[r2SCANh] HgHO (C2/m): calculated energy gap = 0.68 eV
[HSE12s] Al1 In1 Se2 Te1 (Cm, No. 8): calculated smallest direct gap = 1.056 eV, hole eff. mass (directional harmonic avg.) = 0.581 mₑ
[HSE] Cd6 S5 Te1 (R3, No. 146), at 1.5 GPa: calculated energy gap = 1.97 eV
[HSE] BaZnSb2 (barium zinc antimonide) (P4/nmm, No. 129), +2.4% biaxial strain in the (001) plane: calculated energy gap = 0.00 eV
[HLE17] BaYb2NiO5 (barium ytterbium nickel oxide) (Immm, No. 71) (remark: 4f moments left out): net magnetization = 0.22 Bohr magnetons per atom
[r²SCAN] Cu2CoCrO4 (copper cobalt chromium oxide) (P-3m1, No. 164), spins up-up-down: largest atomic spin magnetic moment = 2.425 μB, magnetic energy difference ΔE vs. the FM-start calculation = 0.004 meV per Cr atom
[HSE] Sr2S3 (P-1): effective mass of electrons = 0.44 mₑ
[SevenNet-l3i5 (machine-learned potential)] Ba4 Br1 Ge1 I1 Te1 (Imma, No. 74), Imma order with 100% unlike pairs: cell volume per atom = 43.7 A^3/atom
[N12-SX] Mg3FeO4 (magnesium iron oxide) (Cmmm, No. 65) (remark: not the ground state): hole eff. mass (directional harmonic avg.) = 5.256 mₑ, largest atomic spin magnetic moment = 3.580 μB
[PBEsol+DMFT] bcc iron, +3% biaxial strain in the (110) plane: long-time d-shell moment in the paramagnet (maximum over sites) = 1.753 μB, highest instantaneous on-site magnetic moment of the d electrons = 2.336 μB
[r²SCAN] SnZrO3 (Amm2): softest optical mode frequency at q = 0 (negative if unstable) = -154.5 cm⁻¹, energy at which optical absorption first reaches 10 per micrometre = 3.497 eV, reflectance R at λ = 589 nm = 18.68 %, 589 nm refractive index = 2.522, absorption index k at 589 nm = 0.000, 193 nm refractive index = 2.551
[LAK] MnBi2FeO6 (manganese bismuth iron oxide) (R-3, No. 148): density of states N(E) averaged over approximately EF ± 0.2 eV = 0.303 states/eV per atom, degree of spin polarisation around EF = -34.46 %, largest atomic spin magnetic moment = 3.698 μB
[HSE] aluminum tetraoxycarbide (Cmc21, No. 36): calculated energy gap = 5.22 eV
[GGA-PBEsol] Ti-Co-Pt-Zn compound TiCoPtZn (F-43m, No. 216), on the lattice of TiCoNiZn: calculated energy gap = 0.00 eV
[GGA-PBEsol] Cr-Al compound CrAl (Pm-3m, No. 221) (remark: not the ground state): Debye temperature derived from elastic moduli = 620.2 K
[PBE0] Au1 Br4 Cl2 Cs2 Cu1 (I4/mmm, No. 139), -1% uniaxial strain along [100]: calculated smallest direct gap = 1.893 eV
[r²SCAN] Co-Ni compound CoNi3 (P-6m2, No. 187): calculated energy gap = 0.00 eV
[r²SCAN] beta-TaNO (P21/c, No. 14), at 5 GPa: calculated energy gap = 2.33 eV; vs experimental value: TaNO (P21/c) at ambient pressure: band gap = 2.4 eV (powder, diffuse reflectance)
[vdW-DF] Fe1 S5 Te1 V2 (Cm, No. 8): E_form = -0.69 eV/atom
[r2SCAN-L] C1 N4 Sc5 (I4/m, No. 87): density of states N(E) averaged over approximately EF ± 0.2 eV = 0.308 states/eV per atom
[DFT-LDA] Ca6Zn2N (Fm-3m) (remark: doubtful): density of states N(E) averaged over approximately EF ± 0.2 eV = 0.897 states/eV per atom
[GGA-PBEsol] Au5Co (Cmmm): density = 17.98 g/cc, mean NN distance = 2.790 Å, length of lattice vector a = 3.996 Å, length of lattice vector b = 12.03 Å, cell parameter along the c axis = 4.010 Å, average nearest-neighbor distance at the 12-coordinate Au site = 2.838 Å
[GAM] Cd4HgSe2Te3 (R3m): E_form = -0.36 eV/atom
[GAM] Mn-Ir-Pd-Ni compound Mn3Ir2PdNi6 (Pmm2, No. 25): net magnetization = 1.12 Bohr magnetons per atom